First-principles data

NbTi2W3N6 (P3m1), at 10 GPa / PBEsol / volume: 9.6 Å³/atom
GaIn3N4 (P3m1) / PBE / volume: 15.0 Å³/atom
TaNbN (Cm), -0.8% uniaxial strain along [100] / MACE-MPA-0 (machine-learned potential) / volume: 13.7 Å³/atom
BiSb (R3m) / PET-OMat-S (machine-learned potential) / volume: 34.3 Å³/atom
In3GaTe4 (P3m1), +2% biaxial strain in the (0001) plane / CHGNet 0.3.0+D3(BJ) (machine-learned potential) / volume: 34.2 Å³/atom
α-Fe / PBEsol / volume: 11.0 Å³/atom; vs experiment: volume 11.70 Å³/atom (8 K, diffraction)
GeSi13 (No. 160) / PBE / volume: 20.6 Å³/atom
In3PAsSb (No. 8) / PBEsol / volume: 29.8 Å³/atom
WC-type TaAs, under biaxial strain of -1.5% in the (0001) plane / PET-MAD-S 1.6 (machine-learned potential) / volume: 17.0 Å³/atom
LaGdV2O6 (P4/mmm), at 4 GPa / SevenNet-0 (machine-learned potential) (remark: not the ground state) / volume: 11.9 Å³/atom
YScAlInN4 (Cm) / PBE / volume: 12.3 Å³/atom
BaSr2Ti3O9 (No. 164), under biaxial strain of +0.5% in the (0001) plane / PBEsol / volume: 12.2 Å³/atom